Computed values

Ga3AlAs4 (Pmm2), +2% biaxial strain in the (100) plane by GFN1-xTB (tight binding) (remark: without LO-TO splitting) → maximum zone-center phonon frequency (no LO-TO splitting) 313 cm-1
alpha-Ti (P63/mmc), +1.5% uniaxial strain along [1-100] by DFT (PBE) (remark: without LO-TO splitting) → maximum zone-center phonon frequency (no LO-TO splitting) 180 cm-1
V3InN4 (Pm-3m) by MACE-MPA-0 (machine-learned potential) (remark: not the ground state; without LO-TO splitting) → maximum zone-center phonon frequency (no LO-TO splitting) 552 cm-1
MoS2, sheet by GFN1-xTB (tight binding) (remark: without LO-TO splitting) → maximum zone-center phonon frequency (no LO-TO splitting) 410 cm-1
tetragonal BaTiO3 (P4mm), under biaxial strain of +2% in the (110) plane by DFT (PBE) (remark: without LO-TO splitting) → maximum zone-center phonon frequency (no LO-TO splitting) 602 cm-1; vs measured: unstrained BaTiO3 (P4mm): highest zone-centre phonon = 515 cm⁻¹ (single crystal, Raman)
marcasite-type FeSe2 (Pnnm) by DFT (PBE) (remark: without LO-TO splitting) → maximum zone-center phonon frequency (no LO-TO splitting) 309 cm-1
ordered Ga0.5Al0.5P (R3m), fixed InAlP2 cell by DFT (PBE) (remark: without LO-TO splitting) → maximum zone-center phonon frequency (no LO-TO splitting) 366 cm-1
HfCrN2 (P4/mmm) by PET-OMat-S (machine-learned potential) (remark: without LO-TO splitting) → maximum zone-center phonon frequency (no LO-TO splitting) 515 cm-1